Crystal  Symmetry  Case  Method  Remark  top zone-centre optical mode [1/cm]  experimental value
N4 Ti4 Zr1  I4/m  (001) plane strained biaxially by -4.5%, remaining dimensions unchanged  MACE-MPA-0 (machine-learned potential)  without LO-TO splitting  689  -
MgTi5  P-6m2  at 15 GPa  r²SCAN  without LO-TO splitting  341  -
MgPt2Ni  Cmmm  +4.5% shear strain between [010] and [100]  r²SCAN  without LO-TO splitting  343  -
In1 O2 Sb1  R-3m  -  GGA-PBEsol  without LO-TO splitting  510  -
SrBiAs  Cmcm  -  PET-OMat-S (machine-learned potential)  without LO-TO splitting  168  -
Al5 As1 Sb4  R3m  1.5 GPa  GGA-PBEsol  without LO-TO splitting  363  -
BaPtZn  P63/mmc  +1% uniaxial strain along [11-20]  r²SCAN  without LO-TO splitting  171  -
Pt2 S3 Te1  P3m1  (0001) in-plane biaxial strain of +3%  r2SCAN+D3(BJ)  without LO-TO splitting  315  -
Hg3 Mg1 Te4  Amm2  -  PET-OMat-S (machine-learned potential)  without LO-TO splitting  233  -
Ag1 As2 Ba2 Li1  P-6m2  -  GGA-PBEsol  without LO-TO splitting  342  -
Al2 Fe3 Sn1  P-3m1  -  HSE  without LO-TO splitting  294  -
Ge1 S2  I-42d  (001) in-plane biaxial strain of +3%  HISS  without LO-TO splitting  430  -
Hg3 Se5 Zn2  Imm2  -  Stillinger-Weber (force field)  without LO-TO splitting  308  -
Gd2BiO2  I4/mmm  +1% biaxial strain in the (001) plane  r²SCAN  without LO-TO splitting  495  -
Mg2CuN2  C2/m  -  GGA-PBEsol  without LO-TO splitting  684  -
delafossite PdCoO2  R-3m  (0001) plane strained biaxially by +2.4%, remaining dimensions unchanged  r²SCAN  without LO-TO splitting  681  unstrained PdCoO2 (delafossite, R-3m): highest zone-centre phonon = 730 cm⁻¹ (single crystal)